How well do first-principles methods describe Cu2WS4 (I-42m)?

Band gap. Calculations give 1.55 eV with PBE and 2.50 eV with HSE06. Experiment gives 2.1 eV (powder, diffuse reflectance).